Calculated properties

Ti2IrNiSi2 (titanium iridium nickel silicide) (No. 11) | GGA-PBE | ΔEf -0.90 eV/atom
wurtzite InSb (No. 186), uniaxially strained by +0.8% along [1-100] | GGA-PBE | total energy per atom referenced to zero strain 0.329 meV atom⁻¹ | σ (uniaxial, tension positive) 0.393 GPa
Fe-Ni compound Fe2Ni (No. 139) | GGA-PBE | ΔEf -0.01 eV/atom
ordered PdSe0.5Te0.5, two-dimensional crystal, lattice fixed to that of Ni2SeTe | GGA-PBEsol | calculated bandgap 0.00 eV
InGaPSb (R3m) | PET-OMat-S (machine-learned potential) | Voigt–Reuss–Hill shear modulus 29.23 GPa | Young's modulus (Voigt–Reuss–Hill average) 73.42 GPa | C11 95.97 GPa | C12 32.30 GPa | C13 22.42 GPa | C33 105.1 GPa
LaYO3 (P3m1), -0.5% biaxial strain in the (10-10) plane | GGA-PBEsol | cell parameter along the c axis 5.882 Å | mass density 6.286 g/cm3 | average nearest-neighbour interatomic distance 2.304 Å | shortest O nearest-neighbour distance 2.199 Å | d_max from O to its first coordination shell 3.090 Å | lattice strain perpendicular to the (10-10) planes 0.646 %
PbOS (P4/nmm), on the lattice of MoOS | r²SCAN+rVV10 | N(E) within ~0.2 eV of EF 0.463 states/eV per atom
Li3PS4 (I-42m), -1% uniaxial strain along [110] | GGA-PBEsol | avg. transverse strain εT 0.384 %
CSi3 (No. 156) | vdW-DF-C09 | N(E) within ~0.2 eV of EF 0.239 states/eV per atom | average band velocity magnitude at EF 5.329 10⁵ m/s
In2Ga6Se5S3 (P3m1), -1.6% uniaxial strain along [11-20] | HSE06@PBE | calculated bandgap 1.62 eV
WTiNb2O8 (Pm), -1% uniaxial strain along [001] | PET-OMat-S (machine-learned potential) | total energy per atom referenced to zero strain 0.532 meV atom⁻¹ | σ (uniaxial, tension positive) -1.378 GPa
Hf2Zr3N5 (C2/m), +1.5% shear strain between [001] and [010] | GGA-PBEsol | calculated bandgap 0.00 eV
Li-Pd-Al compound Li2PdAl (No. 216), lattice fixed to that of Li2AgAl | GGA-PBEsol | N(E) within ~0.2 eV of EF 0.392 states/eV per atom | average band velocity magnitude at EF 8.132 10⁵ m/s
TiNbAlC (titanium niobium aluminum carbide) (No. 187), (0001) biaxial strain, ε = +0.8% | r²SCAN | lattice constant a 3.093 Å | cell parameter along the c axis 13.80 Å | mass density 5.221 g/cm3 | average nearest-neighbour interatomic distance 2.323 Å | shortest Nb nearest-neighbour distance 2.200 Å | d_max from Nb to its first coordination shell 2.200 Å
Cd5S3Se2 (Cm) | GGA-PBEsol | ΔEf -0.61 eV/atom
Cs2LiLaF6 (cesium lithium lanthanum fluoride) (No. 225) | BLYP | ΔEf -3.56 eV/atom
SnO2 (tin oxide) (No. 227) | GGA-PBE | atomic volume 29.7 Å³/atom; vs expt.: SnO2 (P42/mnm): volume = 11.92 Å³/atom (diffraction)
ordered Cd0.5Hg0.5Te (No. 160), uniaxially strained by +3% along [0001] | GGA-PBEsol | atomic volume 34.6 Å³/atom
alpha-Sc, (10-10) biaxial strain, ε = +0.75% | TPSS | calculated bandgap 0.00 eV; vs expt.: unstrained Sc (P63/mmc): band gap = 0 eV (a metal, no gap)
ordered In0.75Ga0.25P0.75As0.25 (No. 25), (001) biaxial strain, ε = +2.4% | GGA-PBEsol | total energy per atom referenced to zero strain 7.537 meV atom⁻¹ | mean in-plane stress σ∥ (positive = tensile) 2.074 GPa
Al4PAs3 (Amm2) | GFN1-xTB (tight binding) | bulk elastic modulus 69 GPa
Sr3MgNi4O8 (strontium magnesium nickel oxide) (No. 47) | r²SCAN | maximum local spin moment 1.430 Bohr magnetons
Y2AlSi2 (yttrium aluminum silicide) (No. 71), uniaxially strained by +4.5% along [010] | GGA-PBEsol | calculated bandgap 0.00 eV
MgZnHf2O6 (R3), +1% biaxial strain in the (11-20) plane | r²SCAN | lattice strain perpendicular to the (11-20) planes -0.798 %